| crystal | symmetry | case | method | remark | average volume per atom [Å³/atom] | experiment |
|---|---|---|---|---|---|---|
| PtNi4Si5 | P4/mmm | - | rev-vdW-DF2 | - | 12.0 | - |
| arsenopyrite iron arsenide sulfide | - | -3% equibiaxial strain in (100) | PET-OMat-S (machine-learned potential) | - | 13.8 | unstrained FeAsS (P21/c): volume = 14.62 Å³/atom (diffraction) |
| CoNi3Si8 | Pmmm | -2% equibiaxial strain in (001) | GGA-PBE | - | 12.9 | - |
| Si2CGe | Cm | +1% equibiaxial strain in (001) | CHGNet 0.3.0 (machine-learned potential) | doubtful: it relaxed to a cell whose proportions differ from the given one's by over 8% | 15.0 | - |
| In2NS | R-3m | - | PW91 | - | 17.8 | - |
| Sn2SSe2Te | P3m1 | at 4 GPa | LDA | - | 23.2 | - |
| In3Ga2Sb4As | R3m | - | GGA-PBE | - | 32.7 | - |
| Pb7S4Se3 | R-3m | - | GGA-PBEsol | - | 26.8 | - |